{"formula": "tetragonal Mn₂La₂O₃Se₂", "sg": "I4/mmm, No. 139", "xc": "DFT-HSE06", "computed direct band gap [eV]": 3.04, "computed band gap in the presence of spin-orbit coupling [eV]": 2.50, "experimental value": "optical gap 1.56 eV (single crystal, dark exciton)"}